Sr₃Fe₂O₄Cl₂ in I4/mmm by HSE => maximum atom-resolved spin moment 3.717 μB; vs experimental value: ordered moment = 2.82 μB (for Fe)
FeCuO3 in R-3 by r²SCAN => maximum atom-resolved spin moment 2.221 μB
Ba2PbMnO6 in P-3m1, spins parallel by r²SCAN => maximum atom-resolved spin moment 2.842 μB
Sr2NiWO6 in I4/m, +2% uniaxial strain along [001], other dimensions held by HSEsol => maximum atom-resolved spin moment 1.733 μB; vs experimental value: Sr2NiWO6 (I4/m): ordered moment = 1.9 μB (for Ni, give or take 0.2, at 1.5 K, by neutron diffraction, on a powder)
C₄H₁₂Br₄CuN₂ in C2/c by HISS => maximum atom-resolved spin moment 0.608 μB
VGeO₄ in Cmmm by HSE => maximum atom-resolved spin moment 0.844 μB
RhSeSO8 in Cm, at 8 GPa by r2SCAN+D3(BJ) => maximum atom-resolved spin moment 0.564 μB
PbFCl-type GdOCl, +3% uniaxial strain along [001] by GGA-PBEsol => maximum atom-resolved spin moment 6.780 μB, strain energy Es 2.239 meV per atom, σ (uniaxial, tension positive) 1.446 GPa
BaMn₂As₂O in P4/mmm, spins up-up-down by HSE => maximum atom-resolved spin moment 4.074 μB
Sr2FeO4 in I4/mmm, spins up-down-up-down by LDA => maximum atom-resolved spin moment 2.391 μB; vs experimental value: Sr2FeO4 (I4/mmm): ordered moment = 2.65 μB (for Fe, 1.8 K, neutron powder diffraction)
GdAsO4 in I41/a, on the lattice of GdTaO4 by HSE12 => maximum atom-resolved spin moment 6.965 μB
BaYb₂NiO₅ in Immm, +1.5% uniaxial strain along [001] by HSE (remark: 4f moments left out) => maximum atom-resolved spin moment 1.702 μB, strain energy Es 1.836 meV per atom, σ (uniaxial, tension positive) 3.016 GPa
CuSnGeO5 in C2/c, on the lattice of CdSnGeO5 by r²SCAN => maximum atom-resolved spin moment 0.665 μB
Na2HgMnCl6 in R3 by HSE => maximum atom-resolved spin moment 4.546 μB
BaVO₂H in P4/mmm by HSE => maximum atom-resolved spin moment 1.800 μB
CuWO₃F₂ in P2₁/m, at 16 GPa by GGA-PBEsol => maximum atom-resolved spin moment 0.678 μB